[r2SCAN] ZrHf5N6 in C2/m: V/N = 11.6 Å³/atom
[MACE-MPA-0 (machine-learned potential)] Al4P2BiSb in Pmm2, +2.4% uniaxial strain along [010], other dimensions held: lowest optical-branch frequency at the BZ center (negative for an imaginary mode) = 56.97 cm-1
[PBE] AlInAsSb in Pmm2, +1.2% biaxial strain in the (001) plane: lattice parameter a = 4.397 angstrom, b-axis length = 4.440 angstrom, lattice parameter c = 6.108 angstrom, volumetric mass density = 4.713 g/cm^3, mean nearest-neighbour distance = 2.624 angstrom, shortest bond length from As to its first coordination sphere = 2.558 angstrom
[PBE] AgZrTeSe in R3m, at 8 GPa: calculated VBM–CBM gap = 0.00 eV
[SevenNet-0 (machine-learned potential)] NaInSe in P4/mmm: elastic tensor component C44 = 3.11 GPa, Poisson's ratio from the Hill-averaged bulk and shear moduli = 0.238, polycrystalline longitudinal sound velocity = 2.288 km s⁻¹, transverse wave speed cT in a polycrystalline solid = 1.341 km s⁻¹, θD from the mean sound velocity = 137.9 K
[PET-OMat-S (machine-learned potential)] Ba2Al4AsP3 in P21: V/N = 25.2 Å³/atom
[PBE] NbPb2ScO6 in Amm2, +1% biaxial strain in the (100) plane: maximum first-shell bond length around lead = 2.461 angstrom, lattice strain perpendicular to the (100) planes = -0.672 %
[HSE06@PBE] MgNaAs in P4/nmm: calculated VBM–CBM gap = 1.74 eV
[PBEsol+D3] In2Ga2SSe3 in P3m1: formation energy from the elements = -0.56 eV atom⁻¹
[AM05] Si3As4 in I-43d (remark: doubtful): density of states within about 0.4 eV of the Fermi energy = 0.295 states/eV per atom
[PBEsol] gallium(II) sulfide (GaS), sheet, -3% biaxial strain in its plane (remark: without LO-TO splitting): ω_max(Γ) = 391 cm-1
[LDA] CoFe2V in P4/mmm, -0.75% uniaxial strain along [100] (remark: doubtful): magnetization M = 1.07 μB per atom
[PET-OMat-S (machine-learned potential)] SnHfO4 in P4/mmm: V/N = 11.1 Å³/atom
[LDA] Hg2SeTe in P3m1, +2.4% uniaxial strain along [11-20]: V/N = 31.2 Å³/atom
[MEAM (force field)] L10 iron palladium in P4/mmm: lowest optical-branch frequency at the BZ center (negative for an imaginary mode) = 128.2 cm-1
[PET-OMat-S (machine-learned potential)] RuCoNiSi6 in P3m1: elastic tensor component C44 = 47.65 GPa
[PBEsol] YLa3O6 in Pm, -1.5% biaxial strain in the (001) plane (remark: doubtful): hole effective mass (harmonic mean over directions) = 1.454 m_0
[LDA] lead selenide (PbSe) in Cmcm: V/N = 26.6 Å³/atom; vs lab value: PbSe (Fm-3m): volume 28.67 Å³/atom (298 K, diffraction)
[PBE] SnTaS3Se in P3m1 (remark: doubtful: it includes the strain energy of another functional's geometry): formation energy from the elements = -0.58 eV atom⁻¹
[HSE06@PBE] GaAlN2 in Cm, -1.2% biaxial strain in the (100) plane: calculated minimum direct band gap = 4.222 eV
[PBEsol] GeSnO3 in Pm-3m: volumetric mass density = 6.173 g/cm^3, mean nearest-neighbour distance = 2.170 angstrom, lattice parameter a = 4.008 angstrom, mean bond length between the Sn site and its 6 nearest neighbours = 2.004 angstrom
[optB88-vdW] TaCuS3 in Pnma, -0.75% uniaxial strain along [001]: me* = 0.83 m_0
[PBEsol] Bi2RuFeO6 in R3, -3% biaxial strain in the (11-20) plane: magnetization M = 0.38 μB per atom
[PET-OMat-S (machine-learned potential)] Au3AgIn in P3m1: lowest optical-branch frequency at the BZ center (negative for an imaginary mode) = 45.62 cm-1
[PBEsol] bcc cobalt: volumetric mass density = 9.255 g/cm^3, mean nearest-neighbour distance = 2.395 angstrom, lattice parameter a = 2.765 angstrom, mean bond length between the Co site and its 8 nearest neighbours = 2.395 angstrom; vs lab value: a = 2.827 Å (bcc); Co (hexagonal, P63/mmc): density 8.9 g/cm³ (298 K)
[PBEsol] barium stannate (BaSnO3) in Imma, on the lattice of SrSnO3: mean nearest-neighbour distance = 2.187 angstrom, mean bond length between the Ba site and its 5 nearest neighbours = 2.841 angstrom
[PBEsol] WMoO6 in P4/mmm, at 16 GPa: density of states within about 0.2 eV of the Fermi energy = 0.061 states/eV per atom
[PBEsol] MgAg7 in P-6m2, on the lattice of Li7Mg: density of states within about 0.2 eV of the Fermi energy = 0.347 states/eV per atom
[MACE-MPA-0 (machine-learned potential)] Al8Mn4Ta in I4/mmm: bulk modulus B = 110 GPa
[PBE] Ga2BAs3 in P3m1, at 1.5 GPa: V/N = 20.0 Å³/atom
[WC] VTi2HfSi4 in Pmm2, at 4 GPa: density of states within about 0.2 eV of the Fermi energy = 0.545 states/eV per atom
[PBE] Zr2HfSn3O9 in Cmmm: formation energy from the elements = -2.38 eV atom⁻¹